Computed values

| crystal | symmetry | case | method | remark | result | lab value |
|---|---|---|---|---|---|---|
| Cu4Ni2Pd | P-1 | - | HSE06 hybrid DFT | - | density of states within about 0.4 eV of the Fermi level 0.408 states/eV per atom | - |
| perovskite O3ScSm | - | - | HSE06 hybrid DFT | - | theoretical band gap 4.2 eV | O3ScSm (Pnma): band gap = 5.55 eV (film, ellipsometry) |
| Rh7V3 | - | (100)-oriented film, ~13 Å slab cut parallel to {110} of the cubic parent structure, with Au occupying the outermost Rh sites | GGA-PBEsol | - | density of states within about 0.2 eV of the Fermi level 0.951 states/eV per atom | - |
| AsRhTe(001) surface | P213 | 15.4-Å-thick slab | HSEsol | - | theoretical band gap 0.6 eV | - |
| PdPtScZn | I-4m2 | - | GGA-PBEsol | - | density of states within about 0.4 eV of the Fermi level 0.382 states/eV per atom | - |
| AgCdLaP2 | P3m1 | - | r²SCAN0 | - | theoretical widest gap near the Fermi level 2.172 eV; theoretical gap between filled and empty levels 2.172 eV | - |
| CaSr5 | P-62m | - | PET-OMAD-S (machine-learned potential) | - | bulk modulus 13 GPa | - |
| Ta2Re2W3 | Cm | - | PET-OMAD-S (machine-learned potential) | - | volume 16 Å³/atom | - |
| Ta2Se | P4/nmm | Ru substituting for Ta (13-fold site), 1 in 16 | rVV10 | - | substitution energy 0.3 eV | - |
| Cu2MoSe4 | - | point defect W_Mo in a sheet, 1 out of 4 | r2SCAN meta-GGA | - | lattice constant a 5.549 Å; height between the outermost atoms 2.812 Å; mean distance from the doped site to its 4 nearest neighbours 2.364 Å; change in area per atom 0.170 % | - |
| Br2PtSe2 | - | isolated sheet | HISS | - | ionization potential 6.9 eV | - |
| NiTe | R3m | isolated sheet, thickness 1 layer | rVV10 | doubtful | work function 4.7 eV | - |